cubic ZrNbOs2 (Fm-3m, #225) by r²SCAN => formation energy -0.37 eV per atom
orthorhombic rubidium triiodide (Pnma, #62) by r2SCAN+rVV10 => formation energy -0.91 eV per atom [observed: formation enthalpy = -346.4 kJ/mol (298.15 K, National Bureau of Standards evaluation of solid-state cell and decomposition-pressure data)]
Hf6Ni14Si9 (Fm-3m) by r²SCAN => formation energy -0.72 eV per atom
monoclinic Cu2In2SiS6 (Cc, #9) by r2SCANh => formation energy -0.67 eV per atom
Ti2CO2 MXene by r2SCAN+rVV10 => formation energy -2.29 eV per atom
orthorhombic KPdCrF6 (Imma, #74) by r2SCAN+U => formation energy -2.52 eV per atom
triclinic Na3Lu2Cl9 (P1, #1) by r2SCAN+rVV10 => formation energy -2.40 eV per atom
Na2YBiS4 (C2) by r2SCAN+rVV10 => formation energy -1.50 eV per atom
Sr3OsO6 (P21/c) by r²SCAN => formation energy -2.43 eV per atom
orthorhombic BaFeO2F (Pma2, #28) by r²SCAN => formation energy -2.67 eV per atom
tetragonal bismuth zinc titanate (P4mm, #99) by HSE06+D3 => formation energy -1.81 eV per atom
tetragonal ThFeAl (I4_1md, #109) by r²SCAN => formation energy -0.05 eV per atom
hexagonal TlTaS3 (P6_3mc, #186) by r2SCAN+rVV10 => formation energy -0.89 eV per atom
RbCr2F6 (C2) by r²SCAN => formation energy -3.00 eV per atom
trigonal Hg3RuS2F6 (P-3m1, #164) by r2SCAN+rVV10 => formation energy -1.37 eV per atom
Cu3PdO4 (P42/m) by r²SCAN => formation energy -0.69 eV per atom
hexagonal MgFeNi2B2 (P6_2, #171) by r²SCAN => formation energy -0.26 eV per atom
tetragonal MoReO6 (P4/nmm, #129) by r2SCAN+U => formation energy -1.87 eV per atom
CsGaSnTe4 (C2/c) by r2SCAN+rVV10 => formation energy -0.54 eV per atom
hexagonal Zr5Sb3 (P6_3/mcm, #193) by PBE => formation energy -0.68 eV per atom
orthorhombic TaNiB (Cmcm, #63) by PBE => formation energy -0.63 eV per atom
Na2CO3 (C2/m) by PBE => formation energy -1.73 eV per atom [observed: formation enthalpy = -1130.7 kJ/mol (298.15 K)]
Ca4Ni3C5 (C2/m) by PBE => formation energy -0.19 eV per atom
rhombohedral HgNiO2 (R-3m, #166) by r2SCAN+U => formation energy -0.84 eV per atom